- RuRhAl2 (Fm-3m): DFT (PBEsol) volume 13.1 Å³/atom
- Fe3PtPdNi (Amm2), +1.6% uniaxial strain along [100]: DFT (PBE) volume 13.2 Å³/atom
- In4GaAlAs6 (P3m1): DFT (PBEsol) volume 26.3 Å³/atom
- Lu2InGaO6 (R3): DFT (PBE) volume 12.9 Å³/atom
- Sn2C3 (R3m): DFT-LDA volume 13.6 Å³/atom
- Ta2MoCd (Fm-3m): DFT (PBE) volume 17.9 Å³/atom
- D03 Fe3Ga: PW91 volume 11.9 Å³/atom [experiment: Fe3Ga (Pm-3m): volume = 12.67 Å³/atom (diffraction)]
- Sn5C4Ge (R3m): DFT (PBEsol) volume 18.6 Å³/atom
- SrPd2As2 (I4/mmm): DFT (PBE) volume 20.4 Å³/atom
- Co3NiSi4 (R3): DFT (PBE) volume 11.0 Å³/atom
- ordered Ru2As0.5P0.5 (P4mm): r2SCAN meta-GGA volume 14.2 Å³/atom
- CdHgSeTe (Pmm2), -2% biaxial strain in the (001) plane: Stillinger-Weber (force field) volume 30.2 Å³/atom